DFT results

| formula | space group | case | theory | remark | result | experimental value |
|---|---|---|---|---|---|---|
| La1 Na2 S4 Y1 | P2/m, no. 10 | using the Na2LaYSe4 cell parameters | DFT-HSE06 | - | calculated minimum direct band gap 3.604 eV | - |
| Cs2 I6 Li1 Y1 | Fm-3m, no. 225 | - | DFT (LDA) | - | calculated minimum direct band gap 2.903 eV | - |
| Mo1 S3 Se1 W1 | - | 2D sheet | optB86b-vdW | - | calculated minimum direct band gap 1.674 eV | - |
| Ge3 S2 Sn2 Te3 | R3m, no. 160 | - | MVS | - | calculated minimum direct band gap 0.691 eV | - |
| Cs2 I6 Rb1 Tl3 | C2/m, no. 12 | -1.2% biaxial strain parallel to (001) | GLLB-SC | - | calculated minimum direct band gap 5.426 eV | - |
| Al8 As1 P7 | Fmm2, no. 42 | - | MGGAC | - | calculated minimum direct band gap 2.347 eV | - |
| Sb2SSe2 | Cc | - | DFT-HSE06 | - | calculated minimum direct band gap 1.429 eV; reciprocal of the direction-averaged inverse hole effective mass 0.729 m_0 | Sb2SSe2 (alloy, Pnma): band gap = 1.25 eV (nanostructure, optical absorption) |
| stannite copper cadmium tin sulphide | - | -0.5% axial strain in the [100] direction | r2SCANh | - | calculated minimum direct band gap 1.047 eV | unstrained Cu2CdSnS4 (tetragonal, I-42m): band gap = 1.38 eV |
| zirconium triselenide (ZrSe3) | Cmcm, no. 63 | at 4 GPa | SCAN+rVV10 | doubtful: the gap is so narrow that the bands may be crossed or inverted | calculated minimum direct band gap 0.403 eV | - |
| LiNbO3-type zinc metagermanate | R3c, no. 161 | -2.4% biaxial strain parallel to (11-20) | DD-RSH-CAM | - | calculated minimum direct band gap 5.346 eV; median photon energy hν for optical transitions 13.90 eV | - |
| HfZrMo4O16 | Pm | +1.6% biaxial strain in the (001) plane, other dimensions held | mBEEF | - | calculated minimum direct band gap 3.777 eV | - |
| C1 F1 N1 | I4mm, no. 107 | - | DSH | - | calculated minimum direct band gap 11.34 eV | - |
| Nb1 O9 Sr3 Ta1 Zn1 | P3m1, no. 156 | - | DD-PBE0 | - | calculated minimum direct band gap 5.295 eV | - |
| C2H4N2S2 | P21/c | at 1 GPa | r2SCAN+D3(BJ) | - | calculated minimum direct band gap 2.475 eV | - |
| AgAlO2 | R-3m | on the lattice of AgGaO2 | MN12-SX | - | calculated minimum direct band gap 4.653 eV | - |
| O6 V3 Zr1 | R-3, no. 148 | - | DFT-HSE06 | doubtful: the run may have ended in a false, metastable or unconverged electronic or spin state | calculated minimum direct band gap 2.361 eV | - |
| villiaumite (sodium fluoride) | - | -0.8% biaxial strain parallel to (001) | GW (G₀W₀@LDA) | - | calculated minimum direct band gap 11.17 eV | unstrained NaF (NaCl structure, Fm-3m): band gap = 12.0 eV (approximate value) |
| C2H4N4 | Cc | - | B3LYP | - | calculated minimum direct band gap 6.823 eV | - |
| Ba3 O9 W2 | R-3m, no. 166 | - | DFT-HSE06 | - | calculated minimum direct band gap 4.175 eV; isotropic shear modulus μ (Hill approximation) 58.00 GPa; E_VRH 146.9 GPa; elastic stiffness constant C11 217.7 GPa; elastic stiffness constant C12 70.25 GPa; elastic stiffness constant C13 56.24 GPa | - |
| Cu4SiGeS6 | P1 | - | TASK | - | calculated minimum direct band gap 1.111 eV | - |
| Ag1 In1 O1 S1 | P21/c, no. 14 | using the AgGaOS cell parameters | GW (G₀W₀@r2SCAN) | - | calculated minimum direct band gap 1.476 eV; median photon energy hν for optical transitions 5.866 eV | - |
| P1 Se1 Y1 Zn1 | R-3m, no. 166 | - | HSE06+D3 | - | calculated minimum direct band gap 1.667 eV | - |
| C2H2Cl4 | P21/c, no. 14 | - | MS1 | - | calculated minimum direct band gap 5.976 eV | - |
| H5 Na2 Sc1 | P4/mmm, no. 123 | - | DFT (LDA) | - | calculated minimum direct band gap 0.892 eV | - |